We ran r²SCAN on SrAg₂AlGe (C2) and found that its atomic volume is 22 A^3/atom.
When Nb₂VRh (P4/mmm) (+1.5% biaxial strain in the (001) plane) is calculated with WC, the atomic volume is 16 A^3/atom.
In the lab, GeF2 (P212121) shows a volume of 16.73 Å³/atom (diffraction). When GeF₂ (P2₁2₁2₁) is calculated with rVV10 (remark: doubtful), the atomic volume is 16 A^3/atom.
We ran PET-OMAD-S (machine-learned potential) on ordered Na₂Se₀.₂₅S₀.₇₅ (Pm-3m) and found that its atomic volume is 24 A^3/atom.
When Sr₂PdPtAs₂ (Pc) is calculated with MACE-MPA-0 (machine-learned potential), the atomic volume is 24 A^3/atom.
We ran GGA-PBEsol on Li₂PbGeSe₂S₂ (Fmm2) and found that its atomic volume is 22 A^3/atom.
We ran GGA-PBEsol on Ba₂HfS₂Se₂ (I4/mmm) and found that its atomic volume is 28 A^3/atom.
We ran r²SCAN on AlGaS₅ (I-4) and found that its atomic volume is 21 A^3/atom.
Measurements on CdS (F-43m) find a volume of 24.81 Å³/atom (diffraction). When zinc blende CdS is calculated with GGA-PBEsol, the atomic volume is 25 A^3/atom.
Experimentally, unstrained MgMoN2 (P63/mmc) has a volume of 9.68 Å³/atom (298 K, diffraction). We ran r²SCAN on rocksaline MgMoN₂ (-4.5% biaxial strain in the (10-10) plane) and found that its atomic volume is 9 A^3/atom.
In the lab, S (R-3) shows a volume of 24.10 Å³/atom (diffraction). When rhombohedral S (R-3) is calculated with r2SCAN+D3(BJ), the atomic volume is 23 A^3/atom.
We ran HISS on NbTi₂Mo₃ (Amm2) and found that its atomic volume is 16 A^3/atom.
When YCuOSe (P4/nmm) is calculated with MS-PBEl, the atomic volume is 16 A^3/atom.
When LaTa2Ir2 (I4/mmm) is calculated with MS2, the atomic volume is 21 A^3/atom.
In the lab, ZnS (F-43m) shows a volume of 19.09 Å³/atom (diffraction). We ran GGA-PBEsol on cubic ZnS and found that its atomic volume is 19 A^3/atom.
When L10 TiGa is calculated with r²SCAN, the atomic volume is 15 A^3/atom.